First-principles data

When AlAs (aluminium arsenide) is calculated with PBE, the directionally averaged hole effective mass (harmonic mean) is 0.226 m_e. We ran r²SCAN on AlMoC2 (P-6m2, hexagonal) and found that its 300 K lattice-scattering resistivity in the basal plane is 10.48 μΩ-cm, its phonon contribution to the c-axis resistivity at 300 K is 11.69 μΩ-cm and its electronic mean free path ℓ at 300 K is 14.98 nm. We ran HSE06@PBE on Bi2O2Se (I4/mmm) (+2.25% biaxial strain in the (001) plane) and found that its computed E_g (direct) is 1.923 eV. When Mo2AsN (P-6m2, hexagonal) is calculated with PET-OMAD-S (machine-learned potential) (remark: without LO-TO splitting), the highest optical phonon frequency at Γ is 489 cm⁻¹. We ran LAK on L12 titanium trialuminide (Pm-3m, cubic) and found that its D(E) averaged from about 0.4 eV below to about 0.4 eV above E_F is 0.495 states/eV per atom. When TaIrNiAl (P4mm, tetragonal) is calculated with r²SCAN, the D(E) averaged from about 0.2 eV below to about 0.2 eV above E_F is 0.529 states/eV per atom, the ⟨v_F⟩ is 5.097 10⁵ m/s, the G_Hill is 113.8 GPa, the E_VRH is 293.6 GPa, the c11 is 373.3 GPa and the c12 is 160.5 GPa. We ran PBEsol on LiF (lithium fluoride) (-0.5% equibiaxial strain in (111)) (remark: without LO-TO splitting) and found that its highest optical phonon frequency at Γ is 322 cm⁻¹. Experimentally, unstrained LiF (Fm-3m) has a highest zone-centre phonon of 305.2 cm⁻¹. When InGaN2 (P3m1) (-3% biaxial strain in the (0001) plane) is calculated with LDA, the volume is 12.7 Å³/atom. We ran SevenNet-0+D3(BJ) (machine-learned potential) on NaCl (table salt) (-1.5% equibiaxial strain in (001)) and found that its strain energy per atom is 2.237 meV/atom and its mean in-plane stress σ_∥ (positive = tensile) is -1.147 GPa. When SrGa2 (strontium digallide) (P6/mmm, hexagonal) is calculated with r²SCAN+D3(BJ)-ATM, the volume is 25.3 Å³/atom. We ran PBE on AuZn2 (Fm-3m, cubic) and found that its D(E) averaged from about 0.2 eV below to about 0.2 eV above E_F is 0.356 states/eV per atom and its ⟨v_F⟩ is 11.44 10⁵ m/s. When ZrTi2NbN4 (P4mm, tetragonal) is calculated with PBEsol (remark: without LO-TO splitting), the highest optical phonon frequency at Γ is 610 cm⁻¹.